First-principles data

formula & symmetry & case & observed & method & remark & result \\
\hline
Ruddlesden-Popper Sr2TiO4 & I4/mmm & Cd substituting for Sr, 1 in 10 & undoped Sr2TiO4 (Ruddlesden-Popper n=1 layered perovskite, tetragonal, I4/mmm): band gap = 3.33 eV (powder, UV-Vis diffuse reflectance) & HSE06 & - & computed largest eigenvalue gap in the neighborhood of the Fermi level 3.604 eV; computed HOMO-LUMO gap 3.604 eV \\
CsInBr2(001) surface & C2/c, no. 15 & 16.7 Å thick & - & optB86b-vdW & - & CBM depth below vacuum 2.28 eV \\
MgCd2ZnO4 & C2/m, no. 12 & - & - & PBEsol & - & volume 11.2 A^3/atom \\
IrSbS & Pca21 & (010) surface, 6.0 Å film & - & HSE06 & - & ionization potential 5.14 eV \\
PtSe4 & P21/c, no. 14 & 2D slab, 1 layer thick & - & HSE06+D3(BJ) & doubtful & computed band gap Eg 0.40 eV \\
Co2AgCu(100) surface & I4/mmm, no. 139 & 8.9 Å thick & - & vdW-DF & doubtful & density of states within about 0.2 eV of the Fermi energy 1.194 states/eV per atom; spin polarisation near the Fermi level -77.51 % \\
In8As7Sb & P-4m2, no. 115 & V_As× center (site 1 of 3), relative to the pure elements, supercell of 32 atoms & - & PBEsol & - & formation enthalpy 2.52 eV \\
NbCrGaC & P63mc, no. 186 & - & - & LDA & - & density of states within about 0.4 eV of the Fermi energy 0.689 states/eV per atom \\
NaMg2AlS4 & I-42m, no. 121 & In_Al center, 1 of 8 replaced & - & N12 & doubtful: it includes the strain energy of another functional's geometry & ΔE_sub 1.36 eV \\
Ag3Al(001) surface & C2/c, no. 15 & 4.7 Å thick & - & mBEEF & doubtful: it includes the strain energy of another functional's geometry & surface energy γ 0.77 J/m² \\
Y4IrTe3 & Cmmm, no. 65 & - & - & PBEsol & - & density of states within about 0.4 eV of the Fermi energy 0.618 states/eV per atom \\
hexagonal cadmium sulfide & - & Ti_Cd center, 25% Ti-doped & - & r2SCAN & - & total spin moment ms of the cell 1.98 μB; highest spin magnetic moment among all atomic sites 1.557 μB \\
KH3O2 & P21/c, no. 14 & Ba_K center, 1 of 8 replaced & - & r2SCAN & - & computed largest eigenvalue gap in the neighborhood of the Fermi level 4.840 eV; computed HOMO-LUMO gap 0.000 eV \\
HfV3In2C2(11-20) surface & P3m1, no. 156 & 7.6 Å thick & - & r2SCAN & - & surface energy γ 2.14 J/m² \\
LaNi2Zn5 & Immm & (010) surface, 3.6 Å film & - & PET-OMat-S (machine-learned potential) & - & surface energy γ 1.07 J/m² \\
MgCr5Se8 & I-4m2, no. 119 & Cl_Se center (next to 4 Cr), 1 of 16 replaced & - & HSE06 & - & total spin moment ms of the cell 33 μB; highest spin magnetic moment among all atomic sites 4.011 μB \\
potassium tantalate & C2/m, no. 12 & V_K× center, cell size N_atoms = 30 & - & GAM & - & total spin moment ms of the cell 1 μB; highest spin magnetic moment among all atomic sites 0.445 μB \\
UCu2As2(11-20) surface & P-3m1, no. 164 & 8.0 Å thick & - & rVV10 & - & vacuum work function 4.07 eV \\
titanium trisulfide & P21/m, no. 11 & Ge_S center (site 2 of 3), 1 of 24 replaced & - & r2SCAN+rVV10 & doubtful: it includes the strain energy of another functional's geometry & ΔE_sub 1.71 eV \\
bismuth trifluoride(001) surface & Cmcm, no. 63 & 10.9 Å thick & - & r2SCAN & - & mean distance to the closest neighbouring atom 2.270 Å; film thickness measured between the outermost atomic centers 9.710 Å; minimum nearest-neighbour distance 2.135 Å \\
Ba3Mg4La(110) surface & P4/mmm, no. 123 & 5.9 Å thick & - & HSE06 & - & density of states within about 0.2 eV of the Fermi energy 1.046 states/eV per atom \\
In4GaAs2Sb3 & I-4m2 & (100) surface, 8.9 Å film & - & HSE06 & - & computed band gap Eg 1.03 eV \\
CrRh2(001) surface & Cmcm, no. 63 & 10.5 Å thick & - & PBEsol & - & surface energy γ 2.69 J/m² \\
MgZn3S4 & P3m1 & neutral Zn vacancy (site 5 of 6), 48-atom cell, from the pure elements & - & MS0 & doubtful: it includes the strain energy of another functional's geometry & formation enthalpy 4.44 eV \\